delafossite copper aluminum oxide in #166, temperature: 300, grain: 20 | Boltzmann equation in r²SCAN | orientation-averaged phonon thermal conductivity at 300 K from r²SCAN Boltzmann transport calculations 62.88 W/mK; vs experimental value: thermal conductivity 3.5 W/(m K) (delafossite, 298 K)
DyBiThO2 in P4/nmm, temperature: 300 | Boltzmann equation in r²SCAN | orientation-averaged phonon thermal conductivity at 300 K from r²SCAN Boltzmann transport calculations 5.60 W/mK | κ_lat along the lowest-conductivity axis (T = 300 K, r²SCAN) 2.25 W/mK | κL,max/κL,min (r2SCAN, 300 K) 3.2 | r2SCAN average phonon linewidth-to-frequency ratio at 300 K 1.5 % | coherence fraction κC/(κP + κC) at 300 K from r2SCAN BTE calculations 3 %
BiAl2Te2 (bismuth aluminum telluride) in #164, temperature: 300 | Boltzmann equation in r²SCAN+D4 | orientation-averaged phonon thermal conductivity at 300 K from r²SCAN Boltzmann transport calculations 4.23 W/mK
NbS2Cl2 in #9, temperature: 300 | Boltzmann equation in r²SCAN+rVV10 | orientation-averaged phonon thermal conductivity at 300 K from r²SCAN Boltzmann transport calculations 5.69 W/mK | smallest principal value of the lattice thermal conductivity tensor at 300 K from the Boltzmann transport equation with r²SCAN 0.82 W/mK | κL,max/κL,min (r2SCAN+vdW, 300 K) 11.2 | mean phonon Γ/ω (r2SCAN+vdW, 300 K) 1.1 % | coherence fraction κC/(κP + κC) at 300 K from r2SCAN BTE calculations 3 %
CaCl2-type platinum dioxide, temperature: 300, grain: 20 | Boltzmann equation in r²SCAN | orientation-averaged phonon thermal conductivity at 300 K from r²SCAN Boltzmann transport calculations 124.52 W/mK | smallest principal value of the lattice thermal conductivity tensor at 300 K from the Boltzmann transport equation with r²SCAN 88.54 W/mK | max-to-min anisotropy ratio of the phonon thermal conductivity at 300 K from r²SCAN BTE calculations 2.17 | average phonon linewidth-to-frequency ratio at 300 K from the Boltzmann transport equation with r2SCAN 0.3 % | coherence fraction κC/(κP + κC) at 300 K from r2SCAN BTE calculations 0.0 % | phonon thermal conductivity for 20 nm grains at 300 K calculated with r2SCAN 17.3 W/mK
CaCo2PdO6 in C2/m, temperature: 300 | Boltzmann equation in r²SCAN | orientation-averaged phonon thermal conductivity at 300 K from r²SCAN Boltzmann transport calculations 22.62 W/mK | coherence fraction κC/(κP + κC) at 300 K from r2SCAN BTE calculations 1 %
CsAgHg3O4 in P-42m, temperature: 300 | Boltzmann equation in r²SCAN | orientation-averaged phonon thermal conductivity at 300 K from r²SCAN Boltzmann transport calculations 0.45 W/mK
dysprosium oxychloride in #129, temperature: 300 | Boltzmann equation in r²SCAN+rVV10 | orientation-averaged phonon thermal conductivity at 300 K from r²SCAN Boltzmann transport calculations 6.40 W/mK | smallest principal value of the lattice thermal conductivity tensor at 300 K from the Boltzmann transport equation with r²SCAN 1.89 W/mK | κL,max/κL,min (r2SCAN+vdW, 300 K) 4.6 | mean phonon Γ/ω (r2SCAN+vdW, 300 K) 1.9 % | coherence fraction κC/(κP + κC) at 300 K from r2SCAN BTE calculations 2 %
LiSi2As3 in Cmc21, temperature: 300, grain: 50 | Boltzmann equation in r²SCAN | orientation-averaged phonon thermal conductivity at 300 K from r²SCAN Boltzmann transport calculations 15.16 W/mK | smallest principal value of the lattice thermal conductivity tensor at 300 K from the Boltzmann transport equation with r²SCAN 14.66 W/mK | max-to-min anisotropy ratio of the phonon thermal conductivity at 300 K from r²SCAN BTE calculations 1.10 | average phonon linewidth-to-frequency ratio at 300 K from the Boltzmann transport equation with r2SCAN 0.5 % | coherence fraction κC/(κP + κC) at 300 K from r2SCAN BTE calculations 1 % | phonon thermal conductivity for 50 nm grains at 300 K calculated with r2SCAN 5.6 W/mK
RbYO2 (rubidium yttrium oxide) in #166, temperature: 300 | Boltzmann equation in r²SCAN | orientation-averaged phonon thermal conductivity at 300 K from r²SCAN Boltzmann transport calculations 7.73 W/mK | κ_lat along the lowest-conductivity axis (T = 300 K, r²SCAN) 4.77 W/mK | κL,max/κL,min (r2SCAN, 300 K) 1.9 | r2SCAN average phonon linewidth-to-frequency ratio at 300 K 1.7 % | coherence fraction κC/(κP + κC) at 300 K from r2SCAN BTE calculations 2 %
GaAl2N3 (gallium aluminum nitride) in #156, temperature: 300 | Boltzmann equation in r²SCAN | orientation-averaged phonon thermal conductivity at 300 K from r²SCAN Boltzmann transport calculations 125.71 W/mK
ZrBrCl in #187, temperature: 300 | Boltzmann equation in r²SCAN+rVV10 | orientation-averaged phonon thermal conductivity at 300 K from r²SCAN Boltzmann transport calculations 18.00 W/mK
orthorhombic CaTiO3 in Pnma | Boltzmann equation in r²SCAN | orientation-averaged phonon thermal conductivity at 300 K from r²SCAN Boltzmann transport calculations 3.12 W/mK | phonon thermal conductivity for 20 nm grains at 300 K calculated with r2SCAN 2.8 W/mK; vs experimental value: thermal conductivity 4 W/(m K) (295 K)
RbAgZnTe2 (rubidium silver zinc telluride) in #14, temperature: 300 | Boltzmann equation in r²SCAN+rVV10 | orientation-averaged phonon thermal conductivity at 300 K from r²SCAN Boltzmann transport calculations 0.49 W/mK | smallest principal value of the lattice thermal conductivity tensor at 300 K from the Boltzmann transport equation with r²SCAN 0.42 W/mK | max-to-min anisotropy ratio of the phonon thermal conductivity at 300 K from r²SCAN BTE calculations 1.30 | mean phonon Γ/ω (r2SCAN+vdW, 300 K) 5.5 % | relative coherence contribution to the lattice thermal conductivity at 300 K (dispersion-corrected r2SCAN) 33 %
cubic yttrium oxyfluoride in #216, temperature: 300, grain: 20 | Boltzmann equation in r²SCAN | orientation-averaged phonon thermal conductivity at 300 K from r²SCAN Boltzmann transport calculations 13.76 W/mK | smallest principal value of the lattice thermal conductivity tensor at 300 K from the Boltzmann transport equation with r²SCAN 13.76 W/mK | max-to-min anisotropy ratio of the phonon thermal conductivity at 300 K from r²SCAN BTE calculations 1.00 | average phonon linewidth-to-frequency ratio at 300 K from the Boltzmann transport equation with r2SCAN 2.4 % | coherence fraction κC/(κP + κC) at 300 K from r2SCAN BTE calculations 3 % | phonon thermal conductivity for 20 nm grains at 300 K calculated with r2SCAN 6.6 W/mK
wolframite InTaO4 in P2/c | Boltzmann equation in r²SCAN | orientation-averaged phonon thermal conductivity at 300 K from r²SCAN Boltzmann transport calculations 12.74 W/mK | phonon thermal conductivity for 20 nm grains at 300 K calculated with r2SCAN 4.8 W/mK
Y2NdO3Br3 in #129, temperature: 300 | Boltzmann equation in r²SCAN+rVV10 | orientation-averaged phonon thermal conductivity at 300 K from r²SCAN Boltzmann transport calculations 4.84 W/mK | average phonon linewidth-to-frequency ratio at 300 K from the Boltzmann transport equation with r2SCAN 1.7 % | coherence fraction κC/(κP + κC) at 300 K from r2SCAN BTE calculations 4 %
DyYO2Te in P21/c, temperature: 300 | Boltzmann equation in r²SCAN | orientation-averaged phonon thermal conductivity at 300 K from r²SCAN Boltzmann transport calculations 4.49 W/mK | κ_lat along the lowest-conductivity axis (T = 300 K, r²SCAN) 1.29 W/mK | κL,max/κL,min (r2SCAN, 300 K) 5.3 | r2SCAN average phonon linewidth-to-frequency ratio at 300 K 1.5 % | coherence fraction κC/(κP + κC) at 300 K from r2SCAN BTE calculations 7 %
neodymium oxybromide in #129, temperature: 300 | Boltzmann equation in r²SCAN+rVV10 | orientation-averaged phonon thermal conductivity at 300 K from r²SCAN Boltzmann transport calculations 5.86 W/mK | smallest principal value of the lattice thermal conductivity tensor at 300 K from the Boltzmann transport equation with r²SCAN 2.00 W/mK | κL,max/κL,min (r2SCAN+vdW, 300 K) 3.9 | mean phonon Γ/ω (r2SCAN+vdW, 300 K) 1.3 % | coherence fraction κC/(κP + κC) at 300 K from r2SCAN BTE calculations 2 %
NbBO4 in #88, temperature: 300, grain: 20 | Boltzmann equation in r²SCAN | orientation-averaged phonon thermal conductivity at 300 K from r²SCAN Boltzmann transport calculations 19.63 W/mK | smallest principal value of the lattice thermal conductivity tensor at 300 K from the Boltzmann transport equation with r²SCAN 10.50 W/mK | max-to-min anisotropy ratio of the phonon thermal conductivity at 300 K from r²SCAN BTE calculations 2.30 | average phonon linewidth-to-frequency ratio at 300 K from the Boltzmann transport equation with r2SCAN 0.8 % | coherence fraction κC/(κP + κC) at 300 K from r2SCAN BTE calculations 3 % | phonon thermal conductivity for 20 nm grains at 300 K calculated with r2SCAN 7.9 W/mK
BeMgB2O5 in #14, temperature: 300 | Boltzmann equation in r²SCAN | orientation-averaged phonon thermal conductivity at 300 K from r²SCAN Boltzmann transport calculations 9.30 W/mK | r2SCAN average phonon linewidth-to-frequency ratio at 300 K 1.2 % | coherence fraction κC/(κP + κC) at 300 K from r2SCAN BTE calculations 6 %
zinc chromate in #63, temperature: 300 | Boltzmann equation in r²SCAN | orientation-averaged phonon thermal conductivity at 300 K from r²SCAN Boltzmann transport calculations 4.65 W/mK
La4O5S in P-3m1, temperature: 300 | Boltzmann equation in r²SCAN | orientation-averaged phonon thermal conductivity at 300 K from r²SCAN Boltzmann transport calculations 2.96 W/mK
Hf2PtSe4S2 in #156 | Boltzmann equation in r²SCAN+D4 | orientation-averaged phonon thermal conductivity at 300 K from r²SCAN Boltzmann transport calculations 17.95 W/mK
Sm2ONBr in P3m1, temperature: 300 | Boltzmann equation in r²SCAN | orientation-averaged phonon thermal conductivity at 300 K from r²SCAN Boltzmann transport calculations 8.43 W/mK | κ_lat along the lowest-conductivity axis (T = 300 K, r²SCAN) 2.60 W/mK | κL,max/κL,min (r2SCAN, 300 K) 4.4 | r2SCAN average phonon linewidth-to-frequency ratio at 300 K 1.1 % | coherence fraction κC/(κP + κC) at 300 K from r2SCAN BTE calculations 1 %
layered perovskite TiLaLiO4, temperature: 300 | Boltzmann equation in r²SCAN | orientation-averaged phonon thermal conductivity at 300 K from r²SCAN Boltzmann transport calculations 6.53 W/mK | κ_lat along the lowest-conductivity axis (T = 300 K, r²SCAN) 4.80 W/mK | κL,max/κL,min (r2SCAN, 300 K) 1.5 | r2SCAN average phonon linewidth-to-frequency ratio at 300 K 2.6 % | coherence fraction κC/(κP + κC) at 300 K from r2SCAN BTE calculations 11 %
B-niobium pentoxide, temperature: 300 | Boltzmann equation in r²SCAN | orientation-averaged phonon thermal conductivity at 300 K from r²SCAN Boltzmann transport calculations 6.99 W/mK; vs experimental value: Nb2O5 (amorphous): thermal conductivity 1.1 W/(m K) (film, 298 K, after heating to 500 C, picosecond thermoreflectance)
SrSn2Se4 (strontium tin selenide) in #40, temperature: 300 | Boltzmann equation in r²SCAN+rVV10 | orientation-averaged phonon thermal conductivity at 300 K from r²SCAN Boltzmann transport calculations 0.42 W/mK
Mg2VN3 (magnesium vanadium nitride) in #33, temperature: 300, grain: 20 | Boltzmann equation in r²SCAN | orientation-averaged phonon thermal conductivity at 300 K from r²SCAN Boltzmann transport calculations 36.14 W/mK | smallest principal value of the lattice thermal conductivity tensor at 300 K from the Boltzmann transport equation with r²SCAN 34.33 W/mK | max-to-min anisotropy ratio of the phonon thermal conductivity at 300 K from r²SCAN BTE calculations 1.08 | average phonon linewidth-to-frequency ratio at 300 K from the Boltzmann transport equation with r2SCAN 0.6 % | coherence fraction κC/(κP + κC) at 300 K from r2SCAN BTE calculations 1 % | phonon thermal conductivity for 20 nm grains at 300 K calculated with r2SCAN 8.7 W/mK
PtTm2O2S2Cl2 in #164, temperature: 300 | Boltzmann equation in r²SCAN+rVV10 | orientation-averaged phonon thermal conductivity at 300 K from r²SCAN Boltzmann transport calculations 36.63 W/mK | smallest principal value of the lattice thermal conductivity tensor at 300 K from the Boltzmann transport equation with r²SCAN 1.09 W/mK | κL,max/κL,min (r2SCAN+vdW, 300 K) 49.7 | mean phonon Γ/ω (r2SCAN+vdW, 300 K) 0.7 % | coherence fraction κC/(κP + κC) at 300 K from r2SCAN BTE calculations 0.0 %
K2TaSbO6 in Imma, temperature: 300, grain: 20 | Boltzmann equation in r²SCAN | orientation-averaged phonon thermal conductivity at 300 K from r²SCAN Boltzmann transport calculations 4.47 W/mK | smallest principal value of the lattice thermal conductivity tensor at 300 K from the Boltzmann transport equation with r²SCAN 4.03 W/mK | max-to-min anisotropy ratio of the phonon thermal conductivity at 300 K from r²SCAN BTE calculations 1.26 | average phonon linewidth-to-frequency ratio at 300 K from the Boltzmann transport equation with r2SCAN 1.7 % | coherence fraction κC/(κP + κC) at 300 K from r2SCAN BTE calculations 10 % | phonon thermal conductivity for 20 nm grains at 300 K calculated with r2SCAN 2.6 W/mK
HfPtSe2S2 in #166, temperature: 300 | Boltzmann equation in r²SCAN+D4 | orientation-averaged phonon thermal conductivity at 300 K from r²SCAN Boltzmann transport calculations 23.58 W/mK